NbLi₂SbO₆ (No. 146); PBE; atomic volume: 11.7 Å^3/atom
HfSnS2Se2 (P3m1), -2.25% uniaxial strain along [11-20]; r2SCAN+D3(BJ); atomic volume: 24.1 Å^3/atom
Cu₂AgNi (No. 119); PBEsol; atomic volume: 12.4 Å^3/atom
Cr2O3 (R-3c); r²SCAN; atomic volume: 9.7 Å^3/atom; vs lab value: volume 9.64 Å³/atom (diffraction)
pyrite-type PtBi2 (Pa-3); LAK; atomic volume: 27.9 Å^3/atom; vs lab value: volume 25.09 Å³/atom (diffraction)
NaCl-type zirconium monoarsenide, (001) biaxial strain, ε = +1.5%; PET-OMAD-S (machine-learned potential); atomic volume: 20.2 Å^3/atom; vs lab value: unstrained ZrAs (P63/mmc): volume 20.16 Å³/atom (diffraction)
Te (C2/m); r2SCAN+D3(BJ) (remark: doubtful: it relaxed to a cell whose proportions differ from the given one's by over 8%); atomic volume: 31.9 Å^3/atom; vs lab value: Te (P3221): volume 33.77 Å³/atom (diffraction)
CsCl-type lithium auride (No. 221); PBE; atomic volume: 15.3 Å^3/atom
Tl₅Mn₄Ho₂ (No. 11); PBE; atomic volume: 22.5 Å^3/atom
Zr₃Hf₂CN₄ (No. 166), (0001) biaxial strain, ε = -0.5%; PET-MAD-S 1.6 (machine-learned potential); atomic volume: 12.1 Å^3/atom
VMoS₂Se₂ (No. 187), (0001) biaxial strain, ε = -0.75%; PBE+D3(BJ); atomic volume: 17.7 Å^3/atom
Mn₂NiSe₄ (No. 227); PBE (remark: doubtful); atomic volume: 19.4 Å^3/atom